| formula | space group | system | method | V/N [Å³ per atom] | experimental value |
|---|---|---|---|---|---|
| Sc2ZnSn | P4/mmm | - | GGA-PBE | 20.7 | - |
| CoCuAl | Pm | at 2.5 GPa | EAM (force field) | 13.2 | - |
| TiTaCSi | R3m | - | GGA-PBEsol | 13.3 | - |
| Sb2InP3 | P-6m2 | - | GGA-PBE | 27.1 | - |
| Cu2NI | I-4m2 | 4 GPa | PET-OMAD-S (machine-learned potential) | 18.5 | - |
| α-GeTe | - | -2% isotropic strain within the (0001) plane | GGA-PBE | 28.2 | unstrained GeTe (Fm-3m): volume = 27.27 Å³/atom (diffraction) |
| LaTiO2Se | P4/mmm | - | GGA-PBEsol | 15.9 | - |
| PbSnO2 | P4mm | under uniaxial strain of +2% in the [001] direction | PBE+D3 | 20.1 | - |
| MoSeTe | P-6m2 | - | rev-vdW-DF2 | 23.0 | - |
| SbAgSn2Al2 | P-6m2 | - | PET-OMat-S (machine-learned potential) | 23.2 | - |
| Ba6SiGeO10 | I-42m | - | rigid-ion Morse (force field) | 17.3 | - |
| Ga2AlAs3 | Imm2 | under uniaxial strain of -0.8% in the [010] direction | PBEsol+D3(BJ) | 22.1 | - |
| TaNbAl6 | C2/m | C2/m order with 83% unlike pairs | MACE-MPA-0 (machine-learned potential) | 15.3 | - |
| CaAl2Si2 | P-3m1 | - | GGA-PBE | 21.2 | volume = 21.11 Å³/atom (diffraction) |
| TiHfGe2 | P-6m2 | - | GGA-PBE | 18.0 | - |
| WCl6 | Im-3m | - | rev-vdW-DF2 | 34.5 | WCl6 (R-3): volume = 25.50 Å³/atom (diffraction) |
| Sn2SeTe | R-3m | - | PET-OMAD-S (machine-learned potential) | 28.6 | - |
| HfZrO4 | Pc | -0.8% biaxial strain in the (001) plane | CHGNet 0.3.0 (machine-learned potential) | 11.4 | - |
| Ba2YNbO6 | Fm-3m | +1% isotropic strain within the (111) plane | GGA-PBE | 15.6 | unstrained Ba2YNbO6 (Fm-3m): volume = 14.99 Å³/atom (diffraction) |
| Ga2NSb | P-4m2 | - | r²SCAN | 18.9 | - |
| L12 PtCu3 | - | - | DFT-LDA | 12.0 | - |
| Ta2Nb4S15 | Cm | - | GGA-PBEsol | 22.4 | - |
| 3C-SiC | F-43m | - | r²SCAN | 10.3 | volume = 10.35 Å³/atom (diffraction) |
| Pt2Si3 | P63/mmc | -0.75% isotropic strain within the (0001) plane | GGA-PBE | 16.1 | - |
| In2Ga2AlP5 | C2 | atomic ordering with C2 symmetry | r²SCAN | 22.4 | - |
| wurtzite ZnTe | - | 6 GPa | SCAN | 25.6 | ZnTe (P63mc) at ambient pressure: volume = 27.59 Å³/atom (diffraction) |
| trigonal Te | - | 4.5 GPa | PBE+rVV10L | 30.0 | Te (P3121) at ambient pressure: volume = 33.94 Å³/atom (diffraction) |
| W2CoCu | P4/mmm | - | SevenNet-0 (machine-learned potential) | 13.9 | - |
| ScAlN2 | R-3m | - | GGA-PBE | 10.0 | - |
| ScCuMn2S4 | P4/mmm | at 2 GPa | MACE-MPA-0 (machine-learned potential) | 15.9 | - |
| SrZrPd2Bi2 | R3m | - | PET-OMat-S (machine-learned potential) | 26.3 | - |
| SnSi7C8 | Pm | - | SevenNet-0 (machine-learned potential) | 11.2 | - |